Simulation summary

* Ba2Zr2Ti3O12 (R-3), +1.5% uniaxial strain along [11-20]: DFT-PBEsol (remark: doubtful) mean electron effective mass 2.21 electron masses
* Ge1 O8 Si1 Sn2 (Immm): DFT-PBEsol lattice constant a 6.019 Å, lattice constant b 6.367 Å, lattice constant c 6.491 Å, density 6.223 g/cm³, mean distance to the nearest neighbour 1.863 Å, shortest distance from O to its first shell of neighbours 1.811 Å
* Ba1 H1 Si1 Tl1 (P3m1): HSE06@PBE calculated band gap 0.38 eV
* Ni1 Pd1 (R-3m), on the lattice of NiFe: DFT-PBEsol density of states within about 0.2 eV of the Fermi level 1.383 states/eV per atom, mean Fermi velocity 3.494 10⁵ m/s, spin polarisation near the Fermi level -67.82 %, largest spin moment on one atom 0.754 μB
* Nb1 O5 Ta1 (Pm): HSE06@PBE calculated band gap 3.80 eV
* hexagonal close-packed aluminum: DFT-PBEsol (remark: doubtful) lattice constant c 4.712 Å
* Co3 Pd1 (Cmmm): DFT-PBE net magnetic moment 1.39 μB per atom
* strontium stannate (SrSnO3) (P4/mbm): MACE-MPA-0+D3(BJ) (machine-learned potential) volume 13.5 Å³ per atom [experimental value: SrSnO3 (Pnma): volume 13.13 Å³/atom (diffraction)]
* Si4 Ta1 Ti1 (F222), +1% biaxial strain in the (010) plane: PET-OMat-S (machine-learned potential) volume 14.7 Å³ per atom
* Zn2Cd4SeTe5 (Pmm2): DFT-PBEsol density 5.786 g/cm³, mean distance to the nearest neighbour 2.687 Å, lattice constant a 4.436 Å, lattice constant b 4.437 Å, lattice constant c 18.92 Å, mean distance from the Zn site to its 4 nearest neighbours 2.649 Å
* B2 TaRu (Pm-3m): DFT-PBE calculated band gap 0.00 eV
* S5 Ta1 V1 (I4mm), at 1.5 GPa: DFT-r2SCAN density of states within about 0.2 eV of the Fermi level 0.539 states/eV per atom